Relaxed structures from a DFT study of interstitial Co in ZrSiO4 (I41/amd)

They can include metastable forms and reference structures, such as a clean host or a free molecule. Learned potentials proposed many of the starting structures, and made any amorphous part.

A periodic cell (CoO168Si42Zr42, charge +1, atomic moments summing to 2 μB), relaxed in r2SCAN:
253
Lattice="-13.2452 0 5.988 -6.6226 -13.2452 0 3.3113 3.3113 14.9701" pbc="T T T"
O -4.532 -8.272 0.329
Si -3.312 -4.957 0.745
O -6.871 -12.778 1.194
O -6.671 -10.337 1.151
O -9.93 -12.802 1.819
O -3.308 -6.174 1.82
O -3.317 -3.739 1.82
Si -6.725 -11.513 2.247
Si -6.624 -4.955 2.249
Zr -3.338 -1.652 2.247
O -7.843 -8.274 2.674
O -5.403 -8.273 2.666
O -1.228 -1.692 2.663
O -5.413 -1.646 2.674
O -12.032 -11.588 3.314
O -7.843 -4.959 3.322
O -5.403 -4.963 3.321
O -7.867 -11.502 3.371
Si -6.619 -8.276 3.743
Zr -9.933 -4.971 3.744
Zr -3.313 -4.957 3.745
Si -6.631 -1.654 3.746
Zr -9.957 -11.58 3.751
O -9.946 -9.497 4.166
O -9.937 -7.058 4.169
O -3.313 -7.051 4.168
O -9.952 -2.875 4.174
O -3.316 -2.869 4.165
O -3.303 -0.43 4.164
O -13.235 -9.502 4.811
O -6.591 -9.508 4.804
O -13.246 -7.066 4.812
O -6.624 -7.062 4.819
O -6.618 -2.874 4.818
O -6.632 -0.434 4.818
O -0.019 -0.424 4.795
Zr -13.224 -11.587 5.229
Si -9.936 -8.279 5.24
Zr -13.247 -4.993 5.229
Zr -6.62 -4.967 5.242
Si -9.919 -1.658 5.242
Si -3.303 -1.65 5.237
Zr -6.637 -11.589 5.259
O -15.313 -11.504 5.611
O -11.15 -11.592 5.667
O -8.714 -11.593 5.68
O -11.156 -4.974 5.668
O -8.714 -4.974 5.665
O -4.529 -4.965 5.664
O -2.09 -4.961 5.663
O -17.783 -11.664 5.789
O -15.337 -8.278 6.308
O -11.153 -8.281 6.315
O -8.711 -8.29 6.306
O -4.533 -8.266 6.317
O -8.706 -1.695 6.319
O -2.08 -1.656 6.305
O -11.16 -1.638 6.313
O -4.521 -1.649 6.309
Si -9.934 -11.595 6.746
Si -16.454 -11.515 6.734
Zr -13.244 -8.286 6.737
Zr -6.622 -8.274 6.738
Si -9.933 -4.991 6.734
Si -3.309 -4.965 6.737
Zr -13.342 -1.736 6.699
Zr -6.596 -1.659 6.735
O -13.243 -10.375 7.162
O -6.62 -10.373 7.158
O -13.246 -6.202 7.159
O -6.624 -6.187 7.162
O -13.248 -3.775 7.153
O -6.615 -3.748 7.162
O -6.629 0.436 7.163
O 0.006 0.438 7.157
Co -11.589 0.049 7.487
O -9.937 -10.375 7.814
O -16.509 -10.339 7.831
O -9.931 -6.204 7.81
O -3.31 -6.184 7.811
O -9.931 -3.776 7.816
O -3.307 -3.745 7.809
O -3.31 0.43 7.813
O -9.685 0.466 7.788
Si -13.231 -11.591 8.238
Zr -9.935 -8.29 8.233
Zr -3.313 -8.272 8.236
Zr -16.554 -8.245 8.239
Si -13.245 -4.99 8.236
Si -6.62 -4.968 8.235
Zr -3.292 -1.658 8.235
Si 0.001 1.655 8.235
Zr -9.837 -1.737 8.271
O -14.465 -8.276 8.661
O -12.025 -8.284 8.659
O -7.842 -8.282 8.655
O -5.403 -8.277 8.66
O -7.792 -1.674 8.665
O -5.372 -1.653 8.659
O -1.207 -1.655 8.654
O -12.018 -1.639 8.657
O -18.642 -11.664 9.181
O -14.441 -11.57 9.329
O -12.014 -11.595 9.307
O -14.465 -4.971 9.305
O -12.022 -4.974 9.302
O -7.841 -4.965 9.306
O -5.401 -4.969 9.308
O -1.22 1.654 9.304
O 1.219 1.658 9.306
Si -13.244 -8.279 9.732
Si -6.624 -8.277 9.729
Zr -9.93 -4.993 9.739
Zr -3.31 -4.962 9.73
Si -13.26 -1.658 9.729
Si -6.578 -1.656 9.743
Si 0.011 -1.655 9.729
Zr -3.308 1.651 9.734
Zr -16.508 -11.564 9.752
O -9.916 -0.438 10.138
O -16.564 -9.49 10.165
O -9.936 -9.503 10.157
O -9.936 -7.066 10.156
O -3.299 -7.056 10.163
O -9.906 -2.883 10.165
O -3.301 -2.874 10.156
O -3.298 -0.437 10.158
O -13.243 -9.495 10.809
O -6.624 -9.496 10.803
O -13.244 -7.057 10.803
O -6.626 -7.058 10.803
O -13.228 -2.874 10.797
O -6.597 -2.874 10.811
O -6.604 -0.432 10.806
O 0.009 -0.435 10.8
Zr -13.23 -11.585 11.237
Si -16.56 -8.265 11.233
Si -9.941 -8.285 11.228
Si -3.302 -8.276 11.231
Zr -13.245 -4.971 11.227
Zr -6.621 -4.966 11.229
Si -3.304 -1.655 11.23
Si -9.923 -1.648 11.228
Zr -0.006 1.657 11.224
O -17.776 -11.591 11.623
O -11.151 -4.968 11.648
O -2.09 -4.956 11.648
O -15.342 -11.582 11.653
O -8.713 -4.973 11.652
O -4.53 -4.962 11.652
O -4.53 1.656 11.653
O -2.094 1.659 11.653
O 2.086 1.666 11.651
O -15.339 -8.271 12.302
O -11.159 -8.278 12.301
O -8.722 -8.278 12.299
O -4.529 -8.273 12.3
O -4.524 -1.651 12.302
O -2.086 -1.655 12.303
O -11.151 -1.645 12.288
O -8.707 -1.645 12.301
Si -16.569 -11.585 12.722
Zr -13.248 -8.275 12.725
Zr -6.642 -8.273 12.716
Si -9.933 -4.965 12.724
Si -3.309 -4.954 12.719
Zr -13.238 -1.66 12.724
Zr -6.614 -1.654 12.73
Zr 0 -1.657 12.722
Si -3.313 1.66 12.726
O -6.64 -10.365 13.146
O -13.245 -6.184 13.148
O -6.626 -6.182 13.146
O -13.24 -3.745 13.146
O -6.626 -3.743 13.149
O -0.023 0.437 13.141
O -13.25 -10.367 13.152
O -6.627 0.44 13.151
O -16.573 -10.365 13.792
O -9.945 -10.366 13.796
O -9.937 -6.183 13.797
O -3.305 -6.179 13.788
O -9.934 -3.742 13.791
O -3.31 -3.739 13.797
O -9.946 0.44 13.791
O -3.318 0.441 13.798
Zr -9.942 -8.274 14.218
Zr -3.362 -8.252 14.201
Si -13.244 -4.964 14.22
Si -6.625 -4.963 14.22
Zr -9.927 -1.653 14.22
Zr -3.309 -1.644 14.221
Si -6.633 1.658 14.224
Si -0.044 1.656 14.21
O -14.469 -8.278 14.646
O -12.029 -8.276 14.648
O -7.856 -8.278 14.644
O -5.429 -8.255 14.624
O -12.017 -1.655 14.641
O -7.84 -1.65 14.648
O -5.401 -1.65 14.648
O -1.219 -1.651 14.645
O -14.463 -4.965 15.293
O -12.025 -4.965 15.294
O -7.844 -4.963 15.294
O -5.404 -4.958 15.292
O 1.171 1.64 15.287
O -7.852 1.658 15.296
O -5.416 1.659 15.3
O -1.25 1.663 15.293
Si -13.25 -8.278 15.716
Si -6.639 -8.272 15.714
Zr -9.934 -4.963 15.715
Zr -3.315 -4.932 15.714
Si -6.621 -1.651 15.721
Zr -9.94 1.658 15.718
Zr -3.329 1.661 15.719
O -16.548 -9.496 16.149
O -9.937 -9.497 16.138
O -9.933 -7.054 16.138
O -9.932 -2.872 16.139
O -3.312 -2.861 16.145
O -9.932 -0.431 16.145
O -3.314 -0.426 16.146
O -13.254 -9.496 16.795
O -13.251 -7.062 16.794
O -6.627 -7.055 16.789
O -13.24 -2.875 16.789
O -6.62 -2.871 16.794
O -6.625 -0.432 16.795
Si -9.936 -8.275 17.204
Zr -13.247 -4.963 17.212
Zr -6.625 -4.961 17.214
Si -9.933 -1.655 17.213
Zr -6.63 1.653 17.217
O -11.158 -4.976 17.642
O -8.716 -4.964 17.634
O -4.542 1.655 17.648
O -8.716 1.665 17.651
O -15.34 -8.281 18.318
O -11.156 -8.281 18.271
O -11.153 -1.662 18.285
O -8.715 -1.657 18.29
Zr -13.233 -8.278 18.692
Si -9.934 -4.973 18.707
Si -9.943 1.663 18.712
O -13.278 -6.197 19.147
O -13.244 -3.751 19.133
O -6.604 2.887 19.157
O -9.96 0.428 19.774
O -9.951 2.873 19.802
Si -13.25 -4.965 20.209
O -12.025 -1.651 20.632

A periodic cell (CoO168Si42Zr42, charge -1), relaxed in r2SCAN with forces of up to 0.11 eV/Å left:
253
Lattice="-13.2452 0 5.988 -6.6226 -13.2452 0 3.3113 3.3113 14.9701" pbc="T T T"
O -4.529 -8.284 0.302
Si -3.313 -4.974 0.749
O -6.829 -12.827 1.106
O -6.611 -10.373 1.168
O -9.923 -12.813 1.808
O -3.317 -6.194 1.819
O -3.313 -3.752 1.821
Si -6.623 -4.973 2.243
Zr -3.315 -1.655 2.241
Si -6.433 -11.591 2.275
O -7.842 -8.266 2.669
O -5.405 -8.284 2.689
O -5.406 -1.656 2.671
O -1.232 -1.676 2.669
O -12.002 -11.595 3.317
O -7.761 -11.636 3.305
O -7.843 -4.964 3.316
O -5.404 -4.959 3.316
O -5.423 -11.191 3.543
Zr -9.882 -11.597 3.728
Zr -9.931 -4.966 3.743
Zr -3.315 -4.975 3.737
Si -6.624 -1.653 3.743
Si -6.634 -8.262 3.754
O -9.918 -9.501 4.167
O -9.938 -7.06 4.171
O -3.317 -7.055 4.171
O -9.923 -2.873 4.164
O -3.315 -2.881 4.166
O -3.308 -0.441 4.159
O -13.264 -9.506 4.811
O -13.245 -7.068 4.812
O -6.616 -7.025 4.808
O -6.621 -2.873 4.813
O -6.626 -0.438 4.82
O 0.032 -0.43 4.806
O -6.724 -9.427 4.882
Si -9.939 -8.283 5.241
Zr -13.249 -4.987 5.24
Zr -6.621 -4.958 5.241
Si -9.922 -1.654 5.239
Si -3.31 -1.658 5.233
Zr -13.303 -11.598 5.252
Zr -6.627 -11.546 5.25
O -15.423 -11.642 5.68
O -11.182 -11.596 5.662
O -8.735 -11.588 5.652
O -11.154 -4.97 5.669
O -8.715 -4.975 5.664
O -4.531 -4.962 5.664
O -2.091 -4.967 5.664
O -15.338 -8.27 6.312
O -11.167 -8.296 6.305
O -8.736 -8.257 6.332
O -4.534 -8.286 6.309
O -11.14 -1.715 6.322
O -8.702 -1.67 6.312
O -4.528 -1.656 6.308
O -2.088 -1.653 6.303
Si -16.758 -11.587 6.702
Si -9.959 -11.594 6.723
Zr -13.255 -8.293 6.736
Zr -6.638 -8.265 6.741
Si -9.932 -4.986 6.739
Si -3.311 -4.966 6.735
Zr -13.287 -1.701 6.696
Zr -6.619 -1.651 6.739
O -13.265 -3.783 7.147
O -13.272 -10.377 7.16
O -6.637 -10.361 7.178
O -13.241 -6.21 7.164
O -6.627 -6.178 7.163
O -6.621 -3.741 7.165
O -6.635 0.43 7.173
O -0.015 0.43 7.173
Co -11.609 0.165 7.473
O -16.576 -10.376 7.815
O -9.942 -10.377 7.804
O -9.945 -6.207 7.81
O -3.315 -6.186 7.806
O -9.91 -3.782 7.826
O -3.308 -3.746 7.806
O -3.314 0.434 7.803
O -9.766 0.42 7.871
Si -13.265 -11.591 8.24
Zr -16.562 -8.312 8.233
Zr -9.94 -8.291 8.234
Zr -3.317 -8.284 8.229
Si -13.248 -4.987 8.232
Si -6.622 -4.961 8.236
Zr -3.302 -1.655 8.227
Si -0.008 1.654 8.235
Zr -9.896 -1.701 8.27
O -12.037 -1.706 8.648
O -14.465 -8.278 8.657
O -12.028 -8.291 8.66
O -7.85 -8.272 8.666
O -5.41 -8.272 8.653
O -7.813 -1.674 8.669
O -5.382 -1.656 8.663
O -1.217 -1.655 8.654
O -14.458 -11.573 9.335
O -12.028 -11.588 9.298
O -14.465 -4.978 9.307
O -12.027 -4.97 9.303
O -7.839 -4.972 9.312
O -5.401 -4.962 9.303
O -1.225 1.656 9.311
O 1.215 1.651 9.302
Zr -16.579 -11.588 9.742
Si -13.25 -8.28 9.731
Si -6.625 -8.276 9.73
Zr -9.932 -4.987 9.734
Zr -3.309 -4.972 9.726
Si -13.258 -1.654 9.728
Si -6.598 -1.659 9.739
Si 0.001 -1.65 9.727
Zr -3.317 1.651 9.727
O -3.328 -7.064 10.142
O -16.508 -9.493 10.167
O -9.934 -9.506 10.157
O -9.937 -7.068 10.159
O -9.921 -2.896 10.177
O -3.302 -2.877 10.154
O -9.954 -0.452 10.178
O -3.308 -0.438 10.154
O -13.245 -9.493 10.81
O -6.624 -9.497 10.799
O -13.245 -7.057 10.801
O -6.62 -7.058 10.803
O -13.252 -2.873 10.803
O -6.608 -2.878 10.81
O -6.609 -0.439 10.808
O -0.002 -0.43 10.798
Zr -13.252 -11.588 11.224
Si -16.552 -8.274 11.23
Si -9.933 -8.288 11.231
Si -3.326 -8.291 11.209
Zr -13.248 -4.964 11.228
Zr -6.62 -4.969 11.229
Si -9.933 -1.668 11.244
Si -3.308 -1.658 11.226
Zr -0.007 1.66 11.223
O -4.529 -4.955 11.639
O 2.084 1.648 11.645
O -4.536 1.652 11.649
O -17.777 -11.63 11.705
O -15.334 -11.602 11.659
O -11.154 -4.973 11.654
O -8.714 -4.979 11.654
O -2.09 -4.978 11.652
O -2.098 1.653 11.652
O -15.337 -8.263 12.309
O -11.154 -8.283 12.299
O -8.713 -8.284 12.303
O -4.536 -8.286 12.29
O -11.148 -1.679 12.318
O -8.709 -1.663 12.309
O -4.528 -1.66 12.298
O -2.09 -1.653 12.298
Zr -13.245 -8.276 12.726
Zr -6.616 -8.274 12.73
Si -9.934 -4.976 12.726
Si -3.316 -4.965 12.72
Zr -6.618 -1.655 12.73
Zr -13.239 -1.643 12.719
Zr -0.002 -1.65 12.72
Si -9.922 1.638 12.739
Si -3.319 1.651 12.723
O -6.638 -10.37 13.146
O -13.245 -6.183 13.146
O -6.627 -6.179 13.144
O -13.246 -3.743 13.145
O -0.019 0.438 13.14
O -13.247 -10.37 13.15
O -6.621 -3.746 13.152
O -6.623 0.435 13.153
O -16.542 -10.379 13.8
O -9.943 -10.373 13.795
O -9.935 -6.195 13.798
O -3.363 -6.181 13.786
O -9.926 -3.756 13.798
O -3.307 -3.744 13.79
O -9.907 0.424 13.818
O -3.32 0.432 13.795
Zr -9.933 -8.284 14.225
Zr -3.287 -8.283 14.216
Si -13.244 -4.962 14.217
Si -6.62 -4.966 14.224
Zr -9.93 -1.665 14.232
Zr -3.308 -1.664 14.225
Si -6.625 1.656 14.222
Si -0.028 1.655 14.214
O -14.467 -8.279 14.645
O -12.027 -8.277 14.637
O -5.415 -8.253 14.614
O -12.022 -1.655 14.649
O -5.401 -1.656 14.648
O -1.222 -1.645 14.647
O -7.845 -8.275 14.655
O -7.838 -1.66 14.652
O -14.465 -4.962 15.287
O -12.022 -4.959 15.284
O -7.84 -4.972 15.296
O -5.404 -4.96 15.298
O 1.185 1.634 15.284
O -7.842 1.657 15.294
O -5.405 1.652 15.294
O -1.243 1.655 15.289
Si -13.244 -8.28 15.713
Si -6.606 -8.276 15.712
Zr -9.929 -4.975 15.718
Zr -3.307 -5 15.716
Si -6.618 -1.654 15.724
Zr -9.938 1.649 15.714
Zr -3.322 1.655 15.721
O -16.588 -9.506 16.12
O -9.935 -9.498 16.146
O -9.932 -7.063 16.148
O -9.922 -2.881 16.141
O -3.306 -2.881 16.142
O -9.937 -0.445 16.149
O -3.316 -0.437 16.144
O -13.234 -9.503 16.775
O -6.599 -7.062 16.792
O -13.236 -7.049 16.769
O -13.246 -2.868 16.787
O -6.62 -2.874 16.796
O -6.622 -0.433 16.792
Si -9.913 -8.282 17.226
Zr -13.232 -4.954 17.208
Zr -6.613 -4.971 17.217
Si -9.932 -1.665 17.218
Zr -6.63 1.669 17.219
O -8.703 -4.981 17.646
O -11.132 -4.942 17.616
O -8.72 1.632 17.622
O -4.535 1.661 17.645
O -15.338 -8.315 18.231
O -11.137 -8.277 18.298
O -11.154 -1.67 18.286
O -8.713 -1.666 18.291
Zr -13.245 -8.233 18.699
Si -9.931 -4.976 18.708
Si -9.935 1.641 18.696
O -13.136 -6.114 19.063
O -13.255 -3.714 19.141
O -6.66 2.883 19.145
O -9.949 0.413 19.762
O -9.915 2.858 19.76
Si -13.233 -4.953 20.195
O -14.443 -7.857 20.402
O -12.029 -1.659 20.632

A periodic cell (CoO168Si42Zr42, charge -3), relaxed in r2SCAN:
253
Lattice="-13.2452 0 5.988 -6.6226 -13.2452 0 3.3113 3.3113 14.9701" pbc="T T T"
O -4.539 -8.276 0.342
Si -3.306 -4.974 0.755
O -7.113 -12.699 0.963
O -6.523 -10.415 1.203
O -9.94 -12.8 1.796
O -3.301 -6.193 1.829
O -3.308 -3.753 1.822
Si -6.611 -4.982 2.239
Zr -3.228 -1.645 2.239
Si -6.42 -11.763 2.318
O -7.854 -8.281 2.675
O -5.417 -8.243 2.72
O -1.195 -1.659 2.702
O -5.369 -1.642 2.658
O -12.016 -11.582 3.319
O -7.82 -11.637 3.329
O -7.834 -4.96 3.307
O -5.392 -4.957 3.312
O -5.551 -10.892 3.6
Zr -9.852 -11.597 3.733
Zr -9.925 -4.979 3.73
Zr -3.302 -4.954 3.74
Si -6.585 -1.645 3.73
Si -6.656 -8.26 3.777
O -9.88 -2.899 4.113
O -9.94 -9.497 4.176
O -9.941 -7.069 4.171
O -3.312 -7.031 4.187
O -3.307 -2.874 4.173
O -3.288 -0.433 4.178
O -13.264 -9.489 4.814
O -13.258 -7.049 4.825
O -6.619 -6.995 4.806
O -6.578 -2.868 4.797
O -6.606 -0.427 4.806
O -6.858 -9.355 4.957
O -0.175 -0.379 5.004
Zr -13.25 -11.578 5.238
Zr -6.607 -4.944 5.233
Si -9.884 -1.693 5.2
Si -3.295 -1.656 5.242
Zr -6.65 -11.496 5.26
Si -9.957 -8.284 5.253
Zr -13.243 -4.926 5.254
O -17.786 -11.649 5.632
O -8.699 -5.011 5.647
O -15.355 -11.581 5.661
O -11.181 -11.596 5.682
O -8.746 -11.543 5.691
O -11.135 -4.992 5.656
O -4.522 -4.956 5.67
O -2.082 -4.934 5.669
O -11.099 -1.751 6.242
O -8.644 -1.727 6.247
O -15.352 -8.288 6.318
O -11.19 -8.298 6.309
O -4.554 -8.276 6.313
O -4.525 -1.643 6.307
O -8.773 -8.232 6.364
O -2.115 -1.692 6.355
Si -16.592 -11.629 6.73
Si -9.966 -11.584 6.749
Zr -13.269 -8.261 6.745
Si -9.915 -5.034 6.721
Si -3.302 -4.957 6.739
Zr -6.593 -1.635 6.734
Zr -6.666 -8.238 6.76
Zr -13.173 -1.512 6.811
O -13.29 -3.753 7.102
O -13.274 -10.356 7.165
O -6.633 -10.33 7.214
O -13.245 -6.18 7.184
O -6.624 -6.16 7.171
O -6.602 -3.731 7.162
O -6.643 0.45 7.167
O -0.004 0.452 7.259
O -9.84 0.344 7.744
O -16.606 -10.399 7.795
O -9.966 -10.37 7.831
O -9.955 -6.235 7.809
O -3.308 -6.181 7.807
O -9.845 -3.848 7.807
O -3.317 -3.749 7.824
O -3.315 0.442 7.825
Si -13.296 -11.572 8.247
Zr -3.328 -8.279 8.237
Si -13.245 -4.919 8.217
Si -6.616 -4.943 8.241
Zr -9.849 -1.782 8.177
Zr -3.286 -1.654 8.238
Si -6.63 -11.556 8.276
Zr -16.58 -8.3 8.256
Zr -9.964 -8.29 8.25
Co -11.653 -0.199 8.537
O -11.912 -2.102 8.633
O -7.765 -1.673 8.64
O -12.046 -8.264 8.67
O -7.862 -8.259 8.684
O -5.412 -8.255 8.678
O -14.482 -8.249 8.662
O -1.216 -1.657 8.686
O -5.352 -1.64 8.675
O -14.502 -11.562 9.323
O -12.053 -11.575 9.305
O -7.829 -4.969 9.319
O -5.397 -4.95 9.312
O -14.454 -4.911 9.309
O -12.02 -4.936 9.293
O -1.232 1.695 9.348
O 1.217 1.694 9.347
Zr -16.764 -11.596 9.707
Si -6.633 -8.266 9.744
Si -13.268 -8.23 9.742
Zr -9.935 -4.972 9.729
Zr -3.311 -4.965 9.737
Si -6.58 -1.644 9.735
Si 0.015 -1.647 9.739
Si -13.132 -1.405 9.694
Zr -3.334 1.655 9.746
O -16.539 -9.463 10.153
O -9.953 -9.497 10.173
O -9.949 -7.058 10.169
O -3.324 -7.051 10.151
O -9.835 -2.915 10.192
O -3.297 -2.876 10.171
O -9.894 -0.452 10.153
O -3.294 -0.431 10.172
O -13.262 -9.453 10.813
O -6.638 -9.484 10.815
O -13.26 -7.005 10.805
O -6.632 -7.042 10.81
O -6.594 -2.864 10.81
O -13.183 -2.741 10.799
O -6.605 -0.427 10.807
O 0.008 -0.425 10.811
Zr -13.302 -11.563 11.207
Si -16.572 -8.263 11.233
Si -9.952 -8.276 11.24
Si -3.314 -8.272 11.231
Zr -6.627 -4.952 11.236
Zr -13.239 -4.837 11.2
Si -9.902 -1.663 11.225
Si -3.297 -1.654 11.238
Zr 0.005 1.67 11.248
O -17.8 -11.65 11.712
O -15.34 -11.59 11.685
O -11.155 -4.953 11.651
O -8.714 -4.984 11.662
O -4.534 -4.967 11.66
O -2.098 -4.973 11.657
O -4.547 1.658 11.652
O -2.101 1.661 11.67
O 2.11 1.668 11.656
O -15.359 -8.261 12.316
O -11.171 -8.269 12.307
O -8.733 -8.274 12.309
O -4.548 -8.274 12.282
O -4.519 -1.654 12.304
O -2.078 -1.655 12.309
O -11.119 -1.642 12.308
O -8.691 -1.649 12.315
Zr -6.64 -8.253 12.726
Zr -13.264 -8.237 12.72
Si -9.939 -4.966 12.726
Si -3.316 -4.966 12.738
Zr 0.011 -1.652 12.732
Zr -13.245 -1.603 12.71
Zr -6.612 -1.634 12.726
Si -9.934 1.643 12.741
Si -3.33 1.652 12.73
O -13.246 -10.344 13.148
O -6.664 -6.151 13.13
O -13.245 -3.722 13.145
O 0.011 0.443 13.149
O -6.609 -10.36 13.16
O -13.248 -6.162 13.152
O -6.618 -3.728 13.16
O -6.619 0.449 13.152
O -16.573 -10.369 13.806
O -9.95 -10.37 13.8
O -9.952 -6.184 13.802
O -3.324 -6.18 13.809
O -9.929 -3.748 13.798
O -3.308 -3.742 13.795
O -9.916 0.44 13.836
O -3.318 0.431 13.8
Zr -9.954 -8.28 14.232
Si -6.628 -4.954 14.226
Si -13.247 -4.942 14.215
Zr -3.303 -1.676 14.235
Zr -9.931 -1.65 14.223
Si -6.614 1.678 14.212
Si 0.022 1.659 14.232
Zr -3.374 -8.286 14.265
O -12.04 -8.26 14.647
O -5.506 -8.124 14.561
O -7.838 -1.661 14.65
O -5.398 -1.657 14.643
O -14.479 -8.259 14.652
O -7.892 -8.277 14.665
O -12.003 -1.653 14.67
O -1.216 -1.655 14.653
O -7.85 -4.96 15.297
O -5.41 -4.978 15.298
O -14.465 -4.947 15.296
O -12.03 -4.945 15.294
O 1.228 1.637 15.303
O -7.831 1.675 15.286
O -5.393 1.665 15.287
O -1.217 1.656 15.278
Si -13.256 -8.265 15.721
Si -6.642 -8.257 15.711
Zr -9.941 -4.965 15.722
Si -6.616 -1.662 15.714
Zr -9.928 1.661 15.732
Zr -3.283 1.653 15.722
Zr -3.31 -5.065 15.758
O -16.558 -9.488 16.139
O -9.947 -9.491 16.146
O -9.927 -2.878 16.146
O -3.307 -2.892 16.144
O -3.301 -0.445 16.14
O -9.948 -7.052 16.152
O -9.926 -0.436 16.155
O -13.241 -9.492 16.782
O -13.243 -7.044 16.788
O -6.633 -7.048 16.796
O -13.238 -2.869 16.803
O -6.612 -2.881 16.788
O -6.614 -0.439 16.772
Si -9.927 -8.275 17.227
Zr -13.252 -4.963 17.223
Zr -6.626 -4.976 17.226
Si -9.926 -1.659 17.221
Zr -6.6 1.655 17.195
O -11.161 -4.955 17.644
O -8.724 -4.959 17.646
O -8.691 1.647 17.615
O -4.499 1.654 17.628
O -15.322 -8.263 18.253
O -11.155 -8.273 18.291
O -11.152 -1.665 18.283
O -8.698 -1.671 18.278
Zr -13.263 -8.289 18.721
Si -9.943 -4.953 18.722
Si -9.9 1.649 18.71
O -13.261 -6.186 19.142
O -13.26 -3.752 19.145
O -6.576 2.852 19.11
O -9.909 0.407 19.731
O -9.863 2.882 19.744
Si -13.261 -4.972 20.221
O -12.036 -1.677 20.623
